1. orthorhombic PdMgO$_2$ [Pmna, no. 53]: GGA-PBE softest optical mode frequency at q = 0 (negative if unstable) 94.51 cm⁻¹
2. tetragonal ordered Ge$_{0.5}$Si$_{0.5}$O$_2$ [P$\bar{4}$2$_1$m, no. 113]: GGA-PBE theoretical minimum direct band gap 2.850 eV
3. Nb5Si3 [P63/mcm], -3% biaxial strain in the (11-20) plane, other dimensions held: GGA-PBEsol average nearest-neighbor distance ⟨d$_{NN}$⟩ 2.540 Å, shortest Nb–X distance (X in the first shell) 2.528 Å, d$_{max}$ from Nb to its first coordination shell 3.198 Å
4. monoclinic ordered W$_{0.25}$Mo$_{0.75}$O$_3$ [Pm, no. 6]: LDA electron effective mass m* 0.92 m₀
5. Cd2HgS3 [I-4m2]: Stillinger-Weber (force field) (remark: without LO-TO splitting) maximum zone-center phonon frequency (no LO-TO splitting) 376 cm⁻¹
6. tetragonal WCeBa$_2$S$_6$ [P4/mmm, no. 123]: WC (remark: doubtful: it includes the strain energy of another functional's geometry) ΔH$_f$ -1.42 eV/atom
7. ZrO2 [Pca21], +3% uniaxial strain along [010]: HSE06@PBE theoretical E$_{gap}$ 5.69 eV [observed: ZrO2 (phase not stated): band gap 5.8 eV (gate oxide)]
8. Ba2ZnSb2 [Ibam], +0.5% biaxial strain in the (001) plane: GGA-PBEsol lattice constant a 7.170 Å, cell parameter along the b axis 14.12 Å, c 6.895 Å, volumetric mass density 5.554 g/cm3, average nearest-neighbor distance ⟨d$_{NN}$⟩ 2.988 Å, shortest Zn–X distance (X in the first shell) 2.759 Å [observed: Ba2ZnSb2 (Ibam): a = 7.192, b = 14.133, c = 6.96 Å (200 K, diffraction, on the paper's own axes)]
9. orthorhombic ordered Hf$_{0.5}$Ti$_{0.5}$O$_2$ [Pnc2, no. 30], +2.4% biaxial strain parallel to (001), zero out-of-plane strain: LAK theoretical minimum direct band gap 3.445 eV
10. NiCu2Zn [P4/mmm], -1.5% uniaxial strain along [001]: GGA-PBEsol average DOS within approximately ±0.2 eV of the Fermi level 0.278 states/eV per atom, ⟨v$_F$⟩ 6.504 10⁵ m/s, ΔE vs. the undeformed cell 1.027 meV atom⁻¹, uniaxial stress σ (positive in tension) -1.840 GPa
11. ordered In$_{0.5}$Ga$_{0.5}$Se, 2D sheet: HSE06@PBE (remark: doubtful) ionization energy 6.28 eV
12. orthorhombic AlCuPt [Imm2, no. 44]: r²SCAN average DOS within approximately ±0.2 eV of the Fermi level 0.280 states/eV per atom, ⟨v$_F$⟩ 9.661 10⁵ m/s
13. orthorhombic In$_3$PAs$_2$ [Pmm2, no. 25], under biaxial strain of +2% in the (001) plane: r²SCAN mean atomic volume 28.0 Å³ per atom
14. bismuth telluride, 2D sheet, -1% in-plane biaxial strain: GGA-PBEsol average nearest-neighbor distance ⟨d$_{NN}$⟩ 3.072 Å, vertical distance between the top and bottom atoms 7.587 Å, shortest Te–X distance (X in the first shell) 3.034 Å, d$_{max}$ from Te to its first coordination shell 3.222 Å
15. monoclinic Ge$_8$S$_2$Se$_5$Te [Pm, no. 6], +2% uniaxial deformation along [100]: LDA electron effective mass m* 0.25 m₀
16. hexagonal ordered Mg$_{0.5}$Zn$_{0.5}$O [P$\bar{6}$m2, no. 187], under biaxial strain of -1.5% in the (10$\bar{1}$0) plane: rigid-ion Morse (force field) mean atomic volume 10.9 Å³ per atom